Simulation summary

## monoclinic Ga$_{3}$Al$_{2}$AsSb$_{4}$ (Cm, no. 8), -1% (001) biaxial strain
GGA-PBEsol results
cell volume per atom: 27 Å³/atom

## tetragonal In$_{5}$AlN$_{6}$ (P$\bar{4}$m2, no. 115), +2.25% (001) biaxial strain
PET-OMAD-S (machine-learned potential) results
cell volume per atom: 15 Å³/atom

## Na2BaMgPNO8 (P3)
GGA-PBE results
cell volume per atom: 12 Å³/atom

## trigonal W$_{3}$SnS$_{5}$Se$_{3}$ (P3m1, no. 156), -4.5% axial strain in the [11$\bar{2}$0] direction
PBE+D3(BJ) results
cell volume per atom: 19 Å³/atom

## Cr (Im-3m)
MACE-MPA-0 (machine-learned potential) results
cell volume per atom: 12 Å³/atom
experiment: volume = 11.99 Å³/atom (diffraction)

## GeSi2 (C2/m), +2.4% uniaxial strain along [100]
optB86b-vdW results
cell volume per atom: 22 Å³/atom

## h-tungsten trioxide (P6/mmm, no. 191)
r²SCAN+rVV10 results
cell volume per atom: 15 Å³/atom
experiment: volume = 14.99 Å³/atom (diffraction)

## trigonal Al$_{3}$PAs$_{2}$ (P3m1, no. 156)
PET-OMAD-S (machine-learned potential) results
cell volume per atom: 22 Å³/atom

## hexagonal TaWSe$_{4}$ (P$\bar{6}$m2, no. 187), +1.5% (0001) biaxial strain
rev-vdW-DF2 results
cell volume per atom: 22 Å³/atom

## orthorhombic NbWSi$_{4}$ (F222, no. 22)
PET-OMat-S (machine-learned potential) results
cell volume per atom: 14 Å³/atom

## rhombohedral Pd$_{3}$AgSn (R3m, no. 160)
PET-OMat-S (machine-learned potential) results
cell volume per atom: 18 Å³/atom

## rhombohedral YSc$_{3}$AlN$_{5}$ (R3m, no. 160)
GGA-PBE results
cell volume per atom: 12 Å³/atom

## tetragonal AgPbAs (P4$_{2}$/mmc, no. 131)
PET-OMAD-S (machine-learned potential) results
cell volume per atom: 28 Å³/atom

## Ir3Al4 (C2/m)
GGA-PBE results
remark: doubtful: the cell's symmetry or starting geometry may have kept it from a lower structure
cell volume per atom: 17 Å³/atom

## YAl3N4 (Cm)
GGA-PBEsol results
cell volume per atom: 12 Å³/atom

## hexagonal GeZnSSe (P$\bar{6}$m2, no. 187)
DFT-LDA results
cell volume per atom: 25 Å³/atom

## TiFeCoPt (P4mm), +2% uniaxial strain along [110]
GGA-PBE results
cell volume per atom: 14 Å³/atom

## rhombohedral TiNiSi$_{4}$ (R$\bar{3}$m, no. 166)
GGA-PBEsol results
cell volume per atom: 14 Å³/atom

## cubic manganese disulfide (Pa$\bar{3}$, no. 205)
GGA-PBEsol results
cell volume per atom: 13 Å³/atom

## monoclinic Ta$_{5}$NbRu$_{6}$ (C2/m, no. 12), external pressure of 4 GPa
GGA-PBEsol results
cell volume per atom: 15 Å³/atom

## L12 Fe$_{3}$Pt (Pm$\bar{3}$m, no. 221)
revPBE results
cell volume per atom: 13 Å³/atom
experiment: volume = 14.49 Å³/atom (diffraction)

## tetragonal Sc$_{2}$TaVO$_{8}$ (I$\bar{4}$, no. 82), +1.5% (001) biaxial strain
GGA-PBEsol results
cell volume per atom: 11 Å³/atom

## rhombohedral AuGaSbCl (R3m, no. 160), external pressure of 1.5 GPa
PET-OMat-S (machine-learned potential) results
cell volume per atom: 25 Å³/atom

## trigonal ordered GaTe$_{0.5}$Se$_{0.5}$ (P3m1, no. 156), +1.6% (0001) biaxial strain
r²SCAN+D3(BJ) results
cell volume per atom: 28 Å³/atom

## tetragonal ordered Ge$_{0.25}$Sn$_{0.75}$O (P4mm, no. 99)
rVV10 results
cell volume per atom: 18 Å³/atom

## monoclinic Cd$_{2}$Hg$_{2}$STe$_{3}$ (Pm, no. 6), -2.4% (100) biaxial strain
PET-OMAD-S+D3(BJ) (machine-learned potential) results
cell volume per atom: 30 Å³/atom

## Mg2NiRhO5 (Cc)
PBE+U results
cell volume per atom: 11 Å³/atom

## Sn7Si5 (P3m1)
GGA-PBEsol results
cell volume per atom: 28 Å³/atom

## GeSi2O6 (C222)
rigid-ion Morse (force field) results
cell volume per atom: 15 Å³/atom

## orthorhombic ordered Ta$_{0.75}$Nb$_{0.25}$N (Pmm2, no. 25)
PET-OMat-S (machine-learned potential) results
cell volume per atom: 11 Å³/atom

## cubic potassium niobate, -0.8% axial strain in the [111] direction
GGA-PBE results
cell volume per atom: 13 Å³/atom
experiment: unstrained KNbO3 (P4mm): volume = 12.98 Å³/atom (diffraction)

## cubic CsO$_{4}$Cl
PW91 results
cell volume per atom: 21 Å³/atom
experiment: volume = 21.01 Å³/atom (diffraction)